Calculated properties

HSE06 hybrid DFT predicts that a (11-20)-oriented surface of BiIn2NiPd (space group P3m1) (4.5 Å film) has a workfunction of 4.31 eV.
HSE06 hybrid DFT predicts that a neutral selenium antisite on the sulfur site (Se_S) (site 1 of 2) in ordered GeS0.4Se0.4Te0.2 (space group R3m) (40-atom cell, from the pure elements) has a ΔEf of -0.09 eV.
r2SCAN meta-GGA gives the (001) surface of CrB4 (space group Pnnm) (7.1 Å film) a workfunction of 4.75 eV.
B1WC predicts that 2H-MoSe2 has a theoretical maximum gap around the Fermi energy of 1.606 eV and a theoretical E_gap (HOMO-LUMO) of 1.606 eV. Measurements on it find a band gap of 1.11 eV.
DFT-LDA predicts that Sn6AsP2Se6 (space group C2/m) has an electronic DOS in a window of about ±0.4 eV centered on the Fermi energy of 0.281 states/eV per atom.
HSEsol predicts that a sheet of Na2ZrCl6 (space group R-3) (1 layer) has a theoretical Eg (direct) of 5.167 eV.
DFT-LDA gives a neutral gallium-site vacancy (V_Ga) (site 1 of 2) in Ga4SrO7 (space group Pmn21) (48-atom cell) a M_tot per cell of 1 μ_B and a maximum spin magnetic moment on a single atom of 0.638 μ_B.
r2SCAN meta-GGA gives a (110)-oriented surface of Cu2Ag (space group I4/mmm) (9.6 Å film) a mean distance to the closest neighbouring atom of 2.504 Å, an extent of the slab's atomic coordinates along the surface normal of 7.970 Å and a shortest interatomic distance of 2.401 Å.
PET-OMat-S+D3(BJ) (machine-learned potential) gives MoWS2Se2 (space group P2/m) a Voigt–Reuss–Hill shear modulus of 37.23 GPa, a Young's modulus (Voigt–Reuss–Hill average) of 92.11 GPa, a highest Γ-point phonon frequency of the simulation cell of 426.6 cm^-1, a mixing energy relative to WSSe and MoSSe in the Pnnm structure of 0.899 meV/atom and a Poisson's ratio νH in the Hill approximation of 0.237.
DFT-LDA predicts that Cd3O2Cl2 (space group P21/c) has a mean atomic volume of 17.6 A^3/atom.
HSE06 hybrid DFT predicts that a (110)-oriented surface of ZnSe (space group P42/mnm) (12.1 Å film) (remark: doubtful: the cell's symmetry or starting geometry may have kept it from a lower structure) has an electron affinity χ of 4.66 eV. As measured, ZnSe (F-43m) has an electron affinity of 4.12 eV ((110) face, photoemission ionisation energy minus band gap).
DFT (PBEsol) gives an oxygen-on-nitrogen substitution (O_N) (site 4 of 4) in ordered Ta1.75Nb0.25N (space group P3m1) (1 in 16) an electronic DOS in a window of about ±0.4 eV centered on the Fermi energy of 0.412 states/eV per atom.